Simulation summary

Calculations on neutral zinc on the cadmium site (site 3 of 4) in monoclinic MgCd$_4$Zn$_3$S$_8$ (space group Cm) (32-atom cell) with HSE06 yield a computed width of the largest electronic gap close to E$_F$ of 2.665 eV and a computed E$_{gap}$ (HOMO-LUMO) of 2.665 eV.

Calculations on a neutral yttrium monovacancy in hexagonal lanthanum yttrium oxide (space group P$\bar{6}$m2) (45-atom cell) with HSE06 yield a computed width of the largest electronic gap close to E$_F$ of 3.029 eV, a computed E$_{gap}$ (HOMO-LUMO) of 0.000 eV, a total magnetization of the cell of 3 Bohr magnetons and a highest spin moment of any atom of 0.223 Bohr magnetons.

Calculations on the (110) face of tetragonal TaMo$_8$ (space group I4/mmm) (13.3 Å film) with TM yield an electron work function of 4.60 eV.

Calculations on the (100) face of tetragonal La$_2$Sc$_2$Sb$_2$P (space group I4/mmm) (4.8 Å film) with PBEsol yield a DOS near E$_F$ (about ±0.2 eV) of 1.179 states/eV per atom.

Calculations on rhombohedral BaSr$_2$Lu$_4$O$_9$ (space group R3) with MACE-MPA-0 (machine-learned potential) yield a modulus of rigidity (Hill average) of 59.36 GPa, an E$_{VRH}$ of 152.2 GPa, an elastic tensor component C$_{11}$ of 210.6 GPa, an elastic tensor component C$_{12}$ of 86.07 GPa, an elastic tensor component C$_{13}$ of 55.30 GPa and an elastic tensor component C$_{33}$ of 231.1 GPa.

With WC, we obtain for the (100) face of monoclinic PdAgO$_2$ (space group C2/m) (17.2 Å film) an electron affinity (EA) of 3.93 eV.

Calculations on Co5Al3 (space group Cmmm) with EAM (force field) yield a mean atomic volume of 10.7 Å³ per atom.

Calculations on tetragonal CoNiCu$_3$ (space group I4mm) with HSE06 (remark: doubtful: the cells may be in different spin or electronic states, so their differences needn't come from the stated change) yield a magnetization M of 0.51 μ_B/atom.

Calculations on the (100) face of orthorhombic MgPb$_2$SSe$_2$ (space group Imm2) (8.1 Å film) with vdW-DF3-opt2 yield a VBM depth below vacuum of 4.96 eV.

With BLYP, we obtain for monoclinic SrAu$_2$SnSe$_2$S$_2$ (space group C2) (remark: doubtful: it includes the strain energy of another functional's geometry) an E$_{form}$ of -0.69 eV/atom.

With r2SCAN, we obtain for orthorhombic CaH$_2$F$_4$ (space group Fddd) an E$_{form}$ of -2.81 eV/atom.

Calculations on B substituting for C in ZrTiCSe (space group P63mc) (1 in 8) with r2SCAN yield a unit cell dimension a of 3.389 Å, a cell length c of 12.13 Å, an average distance from the dopant site to its 6 nearest neighbors of 2.308 Å and an atomic volume change ΔΩ/Ω$_0$ of 0.708 %.

Calculations on a neutral Al vacancy (11-fold site) in Ag2Cu3Al8 (space group Cmmm) (26-atom cell, from the pure elements) with r2SCAN yield an E$_f$ of 0.47 eV.

With r2SCAN, we obtain for neutral palladium on the cobalt site in tetragonal CoPd$_6$Zn (space group P4/mmm) (32-atom cell) a DOS near E$_F$ (about ±0.4 eV) of 0.882 states/eV per atom, an electron spin polarization in an energy window around E$_F$ of -20.74 %, a total magnetization of the cell of 10.71 Bohr magnetons and a highest spin moment of any atom of 2.352 Bohr magnetons.

Calculations on a manganese substitutional on tantalum in hexagonal Ba$_4$Ta$_2$O$_9$ (space group P6$_3$/m) (1 in 4) with HSE06 yield a computed width of the largest electronic gap close to E$_F$ of 2.177 eV, a computed E$_{gap}$ (HOMO-LUMO) of 1.571 eV, a total magnetization of the cell of 2 Bohr magnetons and a highest spin moment of any atom of 2.085 Bohr magnetons.

Calculations on As substituting for Bi in In2PBi (space group I-42d) (1 in 8) with MACE-MPA-0 (machine-learned potential) yield a substitutional energy of -0.39 eV.

With r2SCAN, we obtain for CrPdAu2 (space group P4/mmm) a bulk modulus K of 149 GPa.

With r2SCAN, we obtain for monoclinic In$_6$Ga$_4$As$_3$P$_5$Sb$_2$ (space group Cm) a calculated density of 5.074 g/cm^3, a mean NN distance of 2.503 Å, a unit cell dimension a of 34.52 Å, a unit-cell parameter b of 4.188 Å, a cell length c of 7.222 Å and a lattice angle β of the conventional cell of 94.13 deg.

Calculations on the (001) surface of PdHg (space group P213) (10.4 Å film) with r2SCAN yield an electron work function of 4.59 eV.

With HSE06+D3(BJ), we obtain for a chromium substitutional on selenium (site 1 of 2) in γ-gallium selenide (space group R3m) (1 in 14) a computed width of the largest electronic gap close to E$_F$ of 0.515 eV, a computed E$_{gap}$ (HOMO-LUMO) of 0.000 eV, a total magnetization of the cell of 4 Bohr magnetons and a highest spin moment of any atom of 3.992 Bohr magnetons. In experiments on undoped GaSe (R3m), the band gap is 2.0 eV.

With MACE-MPA-0 (machine-learned potential), we obtain for orthorhombic KHfBr$_2$Cl (space group Cmcm) a frequency of the highest optical mode at Γ in the computed cell of 206.1 cm-1.

With PBEsol, we obtain for tetragonal TiNb$_2$Mo$_3$ (space group P4/mmm) a DOS near E$_F$ (about ±0.2 eV) of 1.058 states/eV per atom.

Calculations on a silicon substitutional on aluminum in monoclinic Hf$_4$AlGe$_7$ (space group C2) (1 in 4) with PET-MAD-S 1.6 (machine-learned potential) yield a substitutional energy of 0.24 eV.

With r2SCAN, we obtain for S substituting for I (5-fold site) in Ba4PoI4 (space group C2/m) (1 in 12) a substitutional energy of -1.24 eV.